DFT results

Within GGA-PBE, Si3Ge2C3 (Cmm2) (biaxially strained by -0.75% in the (001) plane) is found to have a distance from C to its farthest first-shell neighbor of 2.080 Å and a lattice strain perpendicular to the (001) planes of 0.538 %.
Within GGA-PBEsol, GeHf3O8 (C2) (+3.38% shear strain between [001] and [010]) is found to have an electron effective mass of 0.71 m_0.
L12 AgAu3 (Pm-3m) was studied in EAM (force field), where its bulk modulus equals 156 GPa.
Within GGA-PBEsol, Mg2SiO4 (Fd-3m) (-3% biaxial strain in the (001) plane) is found to have an electron effective mass of 0.40 m_0.
CoTiF6 (Fm-3m) (-4.5% biaxial strain in the (001) plane) was studied in GGA-PBEsol (remark: not the ground state), where its net spin moment equals 0.38 μB per atom.
Within GGA-PBE, HfNiSi (F-43m) (at 8 GPa) is found to have a volume of 15.4 Å³ per atom.
Within PBEsol+U, Li2H2OS (Pm) (remark: doubtful) is found to have a directionally averaged hole effective mass (harmonic mean) of 0.787 m_0.
Within CHGNet 0.3.0 (machine-learned potential), CuAu-I ordered In0.5Ga0.5As (P-4m2) is found to have a min. optical phonon freq. at Γ (imag. as negative) of 48.63 1/cm.
KMo3S3 (P63/m) (biaxially strained by -1% in the (0001) plane) was studied in GGA-PBEsol, where its volume equals 20.3 Å³ per atom.
Within GFN1-xTB (tight binding), 3R-moly disulfide ((0001) plane strained biaxially by +1.5%, remaining dimensions unchanged) (remark: doubtful: it relaxed to a cell whose proportions differ from the given one's by over 8%) is found to have a theoretical minimum vertical band gap of 1.218 eV.
Within PET-MAD-S 1.6 (machine-learned potential), Ag3Cu3Sn2 (Pmm2) is found to have a min. optical phonon freq. at Γ (imag. as negative) of 46.00 1/cm.
Experimentally, HfN (cubic, Fm-3m) has a formation enthalpy of -88.24 kcal/mol. HfN (hafnium(III) nitride) (P63/mmc) was studied in GGA-PBE (remark: doubtful: it includes the strain energy of another functional's geometry), where its ΔEf equals -1.67 eV/atom.
MnAlPb (P4/nmm) was studied in DFT-LDA, where its theoretical band-gap energy equals 0.00 eV.
Within DFT-LDA, CdMg5Te6 (C2) (+1% strain applied along the [010] axis) is found to have an electron effective mass of 0.40 m_0.
InCu7O4 (C2/m) was studied in GGA-PBEsol, where its bulk modulus equals 90 GPa.
Experiment gives AgAlO2 (P63/mmc) at ambient pressure a volume of 11.09 Å³/atom (diffraction). Within GGA-PBE, AgAlO2 (silver aluminium oxide) (R3m) (external pressure of 4.5 GPa) is found to have a volume of 10.8 Å³ per atom.
As measured, CoSbS (Pmn21) has a = 3.608, b = 4.873, c = 5.852 Å (diffraction, on the paper's own axes). As measured, unstrained CoSbS (marcasite type, Pmn21) has a density of 6.87 g/cm³ (298 K, ordered, mineral costibite, X-ray density). Within GGA-PBEsol, costibite cobalt sulfoantimonide (biaxially strained by -3% in the (100) plane) is found to have a lattice parameter a of 3.667 Å, a b of 4.644 Å, a c of 5.582 Å, a volumetric mass density of 7.434 g/cm^3, a ⟨dNN⟩ of 2.262 Å and a minimum first-shell distance around Sb of 2.406 Å.
Within DFT-LDA, InNa3Se2 (Pmmm) is found to have a ΔEf of -0.59 eV/atom.
Within HSE06@PBE, a sheet of Mo2Se3Te (remark: doubtful) is found to have an EA of 3.24 eV.
Within revPBE+SOC, Si3Ge2Sn (P3m1) (remark: doubtful) is found to have a DOS near EF (about ±0.2 eV) of 0.059 states/eV per atom.
ordered Ge0.2Si0.8 (R3m) (+1% strain applied along the [0001] axis) was studied in GGA-PBEsol, where its lattice parameter a equals 3.866 Å, its c equals 47.88 Å, its volumetric mass density equals 2.973 g/cm^3, its ⟨dNN⟩ equals 2.369 Å, its minimum first-shell distance around Si equals 2.362 Å and its distance from Si to its farthest first-shell neighbor equals 2.415 Å.
Within PET-OMat-S (machine-learned potential), ThIrPb (P-62m) is found to have a shear modulus (VRH average) of 49.82 GPa, a VRH Young's modulus of 131.6 GPa, an elastic modulus C11 of 182.6 GPa, an elastic modulus C12 of 91.00 GPa, an elastic modulus C13 of 92.88 GPa and an elastic modulus C33 of 178.6 GPa.
Experiment gives LiHS (Pmc21) a volume of 15.81 Å³/atom (diffraction). Within r²SCAN, LiHS (Pmc21) is found to have a volume of 15.6 Å³ per atom.
Within optB88-vdW, TaNbN2 (P-6m2) (+2% uniaxial strain along [0001], other dimensions held) is found to have a DOS near EF (about ±0.2 eV) of 0.054 states/eV per atom, a ΔE vs. the undeformed cell of 10.10 meV/atom and a uniaxial tensile stress (negative in compression) of 14.86 GPa.
Within LDA+U, Sb2Sr2CaZn2O8 (I4/mmm) is found to have a DOS near EF (about ±0.4 eV) of 0.174 states/eV per atom.
HfZrSi2Se8 (Pmm2) (at 7.5 GPa) was studied in DFT-LDA, where its volume equals 20.2 Å³ per atom.
TiSiC2 (P-4m2) was studied in GGA-PBEsol, where its electron effective mass equals 0.50 m_0.
Experiment gives unstrained Ru2Si3 (P-4c2) a volume of 13.47 Å³/atom (diffraction). Within PET-MAD-S 1.6+D3(BJ) (machine-learned potential), tetragonal Ru2Si3 (P-4c2) (-4.5% uniaxial strain along [001]) is found to have a volume of 13.2 Å³ per atom.
Within rev-vdW-DF2, Ge2Bi2Te5 (R3m) is found to have a theoretical band-gap energy of 0.21 eV.
V3Te4 (C2/m) was studied in r²SCAN, where its net spin moment equals 0.96 μB per atom.
Within GGA-PBEsol, wurtzite aluminium antimonide (biaxially strained by +2% in the (10-10) plane) is found to have a ΔE vs. the undeformed cell of 7.320 meV/atom and an average in-plane stress (tensile positive) of 2.087 GPa.
Experiment gives SiO2 (P42/mnm) at ambient pressure an optical gap of 8.75 eV (single crystal, 290 K, optical absorption threshold). Within PW91, SiO2 (silicon(IV) oxide) (P3121) (external pressure of 5 GPa) is found to have a theoretical minimum vertical band gap of 6.259 eV.